DFT results

[DFT (PBEsol)] body-centered cubic elemental rubidium, (001) biaxial strain, ε = -0.8%: N(E) within ~0.2 eV of E_F = 0.891 states/eV per atom, mean Fermi speed = 7.317 10⁵ m/s, intraband plasma frequency ω_p (isotropic average) = 3.788 eV, ω_p (basal plane) = 3.790 eV, c-axis unscreened plasma energy = 3.783 eV, direction-averaged ρλ = 25.04 10⁻¹⁶ Ω m² [measured: unstrained Rb (Im-3m): plasma energy 3.65 eV (from optical plasma edge, core polarisation neglected)]
[DFT (PBE)] ZrTa2C3 (Immm): volume per atom = 11.7 A^3/atom
[r2SCAN meta-GGA] L12 TiPd3: mean Fermi speed = 2.730 10⁵ m/s, intraband plasma frequency ω_p (isotropic average) = 2.684 eV, direction-averaged ρλ = 30.83 10⁻¹⁶ Ω m²
[DFT (PBEsol)] body-centered cubic metallic lithium, (111) biaxial strain, ε = -1.5%: basal-plane ρ_e-ph at room temperature = 11.08 uOhm cm, c-axis ρ_e-ph at room temperature = 12.02 uOhm cm, λ_ep = 0.499, electron MFP at room temperature = 11.26 nm [measured: unstrained Li (Im-3m): resistivity 8.6 μΩ cm (293 K), resistivity 9.28 μΩ cm (polycrystal, 293 K, handbook value); unstrained Li (phase not stated): electron–phonon coupling constant 0.41 (empirical, from tunnelling, Tc and specific heat)]